Computed values

[PBE] Hf₂Si₂SeS (space group No. 99), ε_[001] = +0.5%, uniaxial (remark: without LO-TO splitting): ω_max(Γ) = 347 cm-1
[SevenNet-l3i5 (machine-learned potential)] β-Si3N4 (space group P63/m) (remark: without LO-TO splitting): ω_max(Γ) = 1017 cm-1; vs lab value: highest zone-centre phonon 1045 cm⁻¹ (beta, ceramic, 300 K, micro-Raman)
[GFN1-xTB (tight binding)] Si (space group No. 12), biaxially strained by +0.8% in the (001) plane (remark: without LO-TO splitting): ω_max(Γ) = 461 cm-1; vs lab value: unstrained Si (diamond cubic, Fd-3m): highest zone-centre phonon 520 cm⁻¹ (single crystal, micro-Raman)
[PBEsol] SnPI (space group No. 8) (remark: without LO-TO splitting): ω_max(Γ) = 329 cm-1
[PET-OMat-S (machine-learned potential)] Pd₂Si (space group No. 225) (remark: without LO-TO splitting): ω_max(Γ) = 307 cm-1
[LDA] Cs2SnI6 (space group Fm-3m), +2% uniaxial strain along [001], other dimensions held (remark: without LO-TO splitting): ω_max(Γ) = 162 cm-1
[PBEsol] ZrCl, isolated sheet, biaxially strained in plane by -0.8% (remark: without LO-TO splitting): ω_max(Γ) = 305 cm-1
[PET-OMAD-S (machine-learned potential)] ZrNb₇N₈ (space group No. 12) (remark: without LO-TO splitting): ω_max(Γ) = 608 cm-1
[SevenNet-l3i5+D3(BJ) (machine-learned potential)] CdZnO2 (space group R3m), -0.5% biaxial strain in the (11-20) plane (remark: without LO-TO splitting): ω_max(Γ) = 541 cm-1
[LDA] rock-salt InSe (remark: without LO-TO splitting): ω_max(Γ) = 105 cm-1; vs lab value: InSe (gamma (layered), R3m): highest zone-centre phonon 227 cm⁻¹ (Raman)
[PBE] ordered Sc₀.₅In₀.₅N (space group No. 123), ε_[110] = +2.4%, uniaxial (remark: without LO-TO splitting): ω_max(Γ) = 505 cm-1
[PET-OMat-S (machine-learned potential)] L12 FePd₃ (space group No. 221) (remark: without LO-TO splitting): ω_max(Γ) = 207 cm-1
[r²SCAN] FeSb₂ (space group No. 58) (remark: without LO-TO splitting): ω_max(Γ) = 288 cm-1; vs lab value: highest zone-centre phonon 277 cm⁻¹ (at 5 K, by infrared reflectance, on a single crystal)
[EAM (force field)] Fe₇PtPd₆ (space group No. 123) (remark: without LO-TO splitting): ω_max(Γ) = 242 cm-1
[MACE-MPA-0 (machine-learned potential)] InAlPAs (space group No. 160), shear strain of +6.75% between the [11̄00] and [0001] directions (remark: without LO-TO splitting): ω_max(Γ) = 369 cm-1
[PBE] RuNiSi₂ (space group No. 123) (remark: without LO-TO splitting): ω_max(Γ) = 428 cm-1